Compound & Symmetry & System & Functional & Remark & Result & measured \\
\hline
CaTlSbBr6 & P312 & - & vdW-DF3-opt2 & - & volume 35.9 A^3/atom & - \\
SnGe3Se3Te & Amm2 & -1% biaxial strain in the (100) plane & HSE06 & - & unit-cell edge length a 4.126 Å; cell length b 8.136 Å; cell length c 11.74 Å; D_calc 5.906 g/cc; avg. NN distance r_NN 2.676 Å; minimum first-shell coordination distance d_min of Se 2.552 Å & - \\
HgGe2SnTe4 & Cmmm & - & r2SCAN & - & D(E) averaged from about 0.2 eV below to about 0.2 eV above E_F 0.327 states/eV per atom & - \\
TeO2 & Ima2 & - & r2SCAN0 & - & theoretical lowest direct bandgap 5.001 eV & TeO2 (alpha-TeO2 (paratellurite), P41212): smallest direct gap = 3.79 eV (powder, diffuse reflectance spectroscopy) \\
Na2H16SO12 & P-1 & - & r2SCAN+D3(BJ) & doubtful: the cell isn't fully relaxed & electron effective mass m* 0.52 m_e & - \\
Al7CdSr2 & P-4m2 & - & r2SCAN & - & volume 22.6 A^3/atom & - \\
Pd2AuBi4 & R-3m & at 3 GPa & PBEsol & - & D(E) averaged from about 0.2 eV below to about 0.2 eV above E_F 0.380 states/eV per atom & - \\
NbY3O7 & Cmcm & - & r2SCAN+D3(BJ) & - & hole effective mass (harmonic mean over directions) 2.060 m_e & - \\
Mn3MoTe8 & R-3m & - & HSE06 & - & magnetization M 0.95 μB per atom & - \\
Al4Ni2IrRu & Pmm2 & +2.25% biaxial strain in the (001) plane & r2SCAN & - & mean in-plane stress (negative in compression) 7.902 GPa & - \\
C34H44 & P-1 & - & LDA & doubtful & hole effective mass (harmonic mean over directions) 6.702 m_e & - \\
CaCd2S3 & C2/m & - & HSE06 & - & softest optical mode frequency at q = 0 (negative if unstable) 66.70 cm-1 & - \\
Co2NiAl5 & I4mm & +1.2% uniaxial strain along [100] & LDA & - & theoretical bandgap 0.00 eV & - \\
CoTa4 & I4/m & - & PBEsol & doubtful: it relaxed to a cell whose proportions differ from the given one's by over 8% & magnetization M 0.02 μB per atom & - \\
magnesium aluminate & Cmcm & - & PBEsol+D3 & doubtful: it includes the strain energy of another functional's geometry & E_f -3.02 eV per atom & MgAl2O4 (spinel, Fd-3m): formation enthalpy = -552.8 kcal/mol (298 K) \\
Sr2YScAg4Zn4 & C2/m & - & BLYP & - & D(E) averaged from about 0.4 eV below to about 0.4 eV above E_F 0.744 states/eV per atom & - \\
Sc6Sb4SeS & C2 & - & r2SCAN & - & average Sb-site bond length (6 nearest neighbors) 2.895 Å & - \\
ordered Zn0.4Hg0.6Te & I-4m2 & - & PET-OMat-S+D3(BJ) (machine-learned potential) & without LO-TO splitting & top zone-centre optical mode 182 cm-1 & - \\
Al4GaPAs4 & Imm2 & - & SCAN & doubtful: it includes the strain energy of another functional's geometry & E_f -0.58 eV per atom & - \\
Al8Fe4Hf & I4/mmm & at 5 GPa & PBEsol+DMFT & - & largest paramagnetic-state d-shell local moment at long times 0.823 μB; max. instantaneous d moment 1.821 μB; effective mass enhancement 2.300 & - \\
MoFeGa & Imm2 & spins 120° spiral & optB86b-vdW & doubtful: it includes the strain energy of another functional's geometry & energy referenced to the calculation started from parallel spins 0.004 meV per Fe atom & - \\
spinel zinc gallate & Fd-3m & +0.8% uniaxial strain along [001] & GFN1-xTB (tight binding) & - & strain energy 0.143 meV atom⁻¹; σ_uniaxial (tensile > 0) 0.490 GPa & - \\
VNb3Se10 & Pm & +2% biaxial strain in the (001) plane, other dimensions held & LDA & - & D(E) averaged from about 0.4 eV below to about 0.4 eV above E_F 0.278 states/eV per atom & - \\
hexagonal WC & P-6m2 & +1.5% biaxial strain in the (11-20) plane & HSEsol & - & D(E) averaged from about 0.2 eV below to about 0.2 eV above E_F 0.085 states/eV per atom; strain energy 14.16 meV atom⁻¹; mean in-plane stress (negative in compression) 14.71 GPa & - \\